Within HSEsol, CaYCuGa (space group F4̄3m, cubic) is found to have a volume of 22.0 Å³/atom.
NbAs₂ (space group C2/m, monoclinic) (+3% biaxial strain in the (100) plane) was studied in N12, where its volume equals 17.9 Å³/atom. Experiment gives unstrained NbAs2 (C2/m) a volume of 18.01 Å³/atom (295 K, diffraction).
Ba₂LiO₃ (space group Immm, orthorhombic) was studied in GAM, where its volume equals 18.3 Å³/atom.
Within PBEsol, TiSiC₂ (space group R3m, rhombohedral) (at 12 GPa) is found to have a volume of 11.0 Å³/atom.
Hf3MoC4 (space group Cmmm) was studied in r²SCAN+rVV10, where its volume equals 11.8 Å³/atom.
Within MACE-MPA-0 (machine-learned potential), CaF2-type FeSi₂ is found to have a volume of 13.1 Å³/atom. In the lab, FeSi2 (P4/mmm) shows a volume of 12.47 Å³/atom (diffraction).
Within PBEsol, β-Ga₂O₃ (space group C2/m, monoclinic) (-2.4% uniaxial strain along [100]) is found to have a volume of 10.5 Å³/atom. Experimentally, unstrained Ga2O3 (C2/m) has a volume of 10.44 Å³/atom (273 K, diffraction).
CsRbN₃I (space group P42₁2, tetragonal) was studied in rMS-RPBEl, where its volume equals 33.7 Å³/atom.